Computed values

Formula	Space group	System	experimental value	Method	Remark	Result
GeBiInSe4	I-4m2	-	-	DFT-PBE	doubtful	density of states within about 0.2 eV of the Fermi energy 0.126 states/eV per atom
B1 yttrium monoselenide	-	-	-	DFT-PBE	-	density of states within about 0.2 eV of the Fermi energy 0.491 states/eV per atom; average electron speed at the Fermi level 8.531 10⁵ m/s; orientationally averaged unscreened plasma frequency 6.526 eV; directionally averaged resistivity–mean free path product 10.39 10⁻¹⁶ Ω m²
alpha-Ti	P63/mmc	+1% biaxial strain in the (0001) plane	-	DFT-r2SCAN	-	density of states within about 0.2 eV of the Fermi energy 0.909 states/eV per atom; average electron speed at the Fermi level 3.172 10⁵ m/s; strain energy 2.327 meV per atom; half-trace of the in-plane stress tensor (compression negative) 2.125 GPa
NbWSi	P-62m	-	-	DFT-PBEsol	doubtful	density of states within about 0.2 eV of the Fermi energy 0.361 states/eV per atom
Ag6GaSb	Pmm2	-2.25% uniaxial strain along [100]	-	optB88-vdW	-	density of states within about 0.2 eV of the Fermi energy 0.295 states/eV per atom
lead germanide (Pb3Ge2)	R-3m, rhombohedral	-	-	DFT-r2SCAN	-	density of states within about 0.2 eV of the Fermi energy 0.494 states/eV per atom
PdAuSn8	C222	+1% biaxial strain in the (001) plane	-	DFT-PBE	doubtful: the k-mesh, or the interpolation on it, may be too coarse	density of states within about 0.2 eV of the Fermi energy 0.457 states/eV per atom
strontium niobium titanium oxide (Sr2NbTiO6)	P4/mmm, tetragonal	+2% [001] uniaxial strain	-	optB86b-vdW	-	density of states within about 0.2 eV of the Fermi energy 0.205 states/eV per atom
WReS4	P-6m2	at 1.5 GPa	-	rev-vdW-DF2	-	density of states within about 0.2 eV of the Fermi energy 0.592 states/eV per atom; highest spin magnetic moment among all atomic sites 0.001 Bohr magnetons
ordered Ba0.5Sr0.5RuO3	Imm2, orthorhombic	under biaxial strain of -1% in the (001) plane	-	DFT-r2SCAN	-	density of states within about 0.2 eV of the Fermi energy 0.216 states/eV per atom; DOS spin polarization near E_F -91.71 %; highest spin magnetic moment among all atomic sites 1.069 Bohr magnetons
Ni3Cu3Al2	Pmm2	on the lattice of Ni3Cu3Sn2	-	r2SCAN+rVV10	-	density of states within about 0.2 eV of the Fermi energy 0.550 states/eV per atom
SnZrSe2Te2	-	sheet	-	DFT (LDA)	-	density of states within about 0.2 eV of the Fermi energy 0.245 states/eV per atom
intermetallic CoNiCu	C2, monoclinic	-	-	DFT-PBEsol	-	density of states within about 0.2 eV of the Fermi energy 1.197 states/eV per atom; DOS spin polarization near E_F -72.83 %; highest spin magnetic moment among all atomic sites 1.631 Bohr magnetons
intermetallic RuCo	R-3m, rhombohedral	-	-	BLYP	not the ground state	density of states within about 0.2 eV of the Fermi energy 1.333 states/eV per atom; average electron speed at the Fermi level 4.248 10⁵ m/s; DOS spin polarization near E_F -15.60 %; highest spin magnetic moment among all atomic sites 1.080 Bohr magnetons
intermetallic Sr2Pd2In	C2/c, monoclinic	under uniaxial strain of +1.6% in the [001] direction, other dimensions fixed	-	DFT-PBEsol	-	density of states within about 0.2 eV of the Fermi energy 0.437 states/eV per atom; strain energy 1.799 meV per atom; uniaxial normal stress (compression negative) 1.430 GPa
rocksalt cadmium telluride	-	-	-	DFT (LDA)	-	density of states within about 0.2 eV of the Fermi energy 0.480 states/eV per atom; average electron speed at the Fermi level 5.503 10⁵ m/s
bismuth ruthenium oxide (BiRuO3)	R3c, rhombohedral	applied [0001]–[1-100] shear of +2.25%	-	LAK	-	density of states within about 0.2 eV of the Fermi energy 0.610 states/eV per atom
potassium manganese phosphide (KMnP)	P4/nmm, tetragonal	under biaxial strain of +3% in the (001) plane	unstrained KMnP (P4/nmm): ordered moment 3.96 μB (powder, for Mn, 12 K, neutron diffraction)	DFT (LDA)	not the ground state	density of states within about 0.2 eV of the Fermi energy 0.923 states/eV per atom; DOS spin polarization near E_F -56.63 %; highest spin magnetic moment among all atomic sites 1.660 Bohr magnetons
Cu2CdZnO4	P4/mmm	-	-	DFT-PBEsol	-	density of states within about 0.2 eV of the Fermi energy 0.489 states/eV per atom; arithmetic mean of the Voigt and Reuss shear moduli 41.51 GPa; modulus of elasticity (Hill average) 115.4 GPa; C11 217.3 GPa; C12 156.9 GPa; C13 153.5 GPa
niobium selenide (Nb2Se5)	I4/mmm, tetragonal	2 GPa	-	LAK	-	density of states within about 0.2 eV of the Fermi energy 0.467 states/eV per atom
CSi7	Amm2, orthorhombic	-0.5% [010] uniaxial strain	-	GFN1-xTB (tight binding)	-	density of states within about 0.2 eV of the Fermi energy 0.127 states/eV per atom; strain energy 0.209 meV per atom; uniaxial normal stress (compression negative) -0.725 GPa
intermetallic Ga2Ni2Sn	P4/mbm, tetragonal	in the Hf2Ni2Sn lattice	-	DFT-r2SCAN	-	density of states within about 0.2 eV of the Fermi energy 0.668 states/eV per atom
ordered CoNiGe0.5Si1.5	Pm, monoclinic	under biaxial strain of +2.4% in the (001) plane	-	DFT-PBE	-	density of states within about 0.2 eV of the Fermi energy 0.391 states/eV per atom; strain energy 11.97 meV per atom; half-trace of the in-plane stress tensor (compression negative) 6.335 GPa
intermetallic Ta2MoOs	Fm-3m, cubic	under biaxial strain of +3% in the (001) plane	-	DFT-PBEsol	-	density of states within about 0.2 eV of the Fermi energy 0.298 states/eV per atom; average electron speed at the Fermi level 4.746 10⁵ m/s; strain energy 49.19 meV per atom; half-trace of the in-plane stress tensor (compression negative) 15.64 GPa